Ca6As3O2 (I4/mmm) | DFT-r2SCAN | calculated band gap: 0.00 eV
A-site-ordered BaPrMn2O6 | DFT-HSE06 (remark: 4f levels left out) | calculated band gap: 0.00 eV
spinel CuCo2Se4 (Fd-3m) | DFT-HSE06 | calculated band gap: 0.00 eV
triclinic K2Mo4O13 | DFT-HSE06 | calculated band gap: 4.58 eV
Ca2RuSbO6 (P21/c) | DFT-r2SCAN | calculated band gap: 0.71 eV
rhombohedral BiInO3 (R-3) | DFT-HSE06 | calculated band gap: 2.85 eV
monoclinic Mg16InAl12 (Cm) | DFT-r2SCAN | calculated band gap: 0.00 eV
triclinic C13H9ClCu2N4 (P-1) | DFT-HSE06 | calculated band gap: 2.76 eV
defect chalcopyrite ZnIn2Se4 | r2SCAN+rVV10 | calculated band gap: 1.47 eV [measured: band gap = 1.82 eV]
Rb6RuF12 (R-3) | DFT-HSE06 | calculated band gap: 0.11 eV
orthorhombic SrLuCuS3 (Cmcm) | DFT-HSE06 | calculated band gap: 2.26 eV
orthorhombic ordered Hf0.5Zr0.5Pd (Pmc2_1) | DFT-r2SCAN | calculated band gap: 0.00 eV